Simulation summary

MACE-MPA-0 (machine-learned potential) run on Sc2InGaO6 (space group R3), +1.5% biaxial strain in the (0001) plane finished: ΔE vs. the undeformed cell = 5.418 meV/atom, mean biaxial stress (tension positive) = 4.830 GPa
PET-OMat-S (machine-learned potential) run on Mo2WTaP4 (space group Amm2, #38) finished: compression modulus = 208 GPa
DFT (PBE) run on AlGa6N7 (space group C2/m, #12) (remark: doubtful) finished: static εr = 58.0
DFT-LDA run on cadmium iodide (CdI2), freestanding sheet finished: average electron effective mass = 0.42 m_0
DFT (PBEsol) run on cubic perovskite strontium cobaltite, +1% biaxial (001) strain at constant perpendicular cell length finished: net magnetization = 0.48 μ_B/atom; vs experiment: unstrained SrCoO3 (cubic perovskite, Pm-3m): saturation moment per atom = 0.5 μB
DFT (r2SCAN) run on In2Ba (space group P4/nmm, #129), -1.5% uniaxial deformation along [110] finished: cell volume per atom = 34.2 Å^3/atom
DFT (r2SCAN) run on CsCl-type YIn finished: ρ = 6.394 g/cm^3, ⟨dNN⟩ = 3.251 Å, a = 3.754 Å, mean distance d_avg of the 8 nearest atoms from the In site = 3.251 Å; vs experiment: a = 3.806 Å (CsCl type, 298 K)
DFT (PBE) run on half-Heusler NiHfSi, biaxially strained by -0.75% in the (001) plane finished: cell volume per atom = 16.0 Å^3/atom
DFT (PBEsol) run on orthorhombic MgGeN2 (space group Pna21) finished: maximum distance from N to its first-shell neighbors = 2.105 Å
hybrid DFT (HSE06) run on WMoS4, sheet, +1% biaxial strain in its plane finished: calculated energy gap = 2.05 eV
PET-OMat-S (machine-learned potential) run on ordered SnS1.75Se0.25 (space group R3m, #160) finished: cell volume per atom = 24.7 Å^3/atom
DFT (r2SCAN) run on Hg5SSe4 (space group R3m), +1% uniaxial strain along [0001] finished: ΔE vs. the undeformed cell = 0.496 meV/atom, uniaxial stress σ (positive in tension) = 0.556 GPa
DFT (r2SCAN) run on TiNbGe2Si2 (space group C2), -0.8% biaxial strain in the (100) plane finished: DOS near EF (about ±0.2 eV) = 0.268 states/eV per atom
DFT-LDA run on silicon carbide (SiC) (space group P-6m2, #187) finished: cell volume per atom = 8.8 Å^3/atom; vs experiment: SiC (R3m): volume = 10.36 Å³/atom (diffraction)
DFT (PBE) run on CdI2-type iron(II) bromide finished: DOS near EF (about ±0.2 eV) = 0.872 states/eV per atom, average vF = 1.391 10⁵ m/s, spin polarization near the Fermi level = -100 %, maximum site-projected spin moment = 3.383 μB; vs experiment: ordered moment = 3.9 μB (for Fe)
PET-OMat-S (machine-learned potential) run on AlIn2Sb3 (space group I-4m2, #119) (remark: without LO-TO splitting) finished: highest phonon wavenumber at q = 0 (without LO–TO splitting) = 293 cm^-1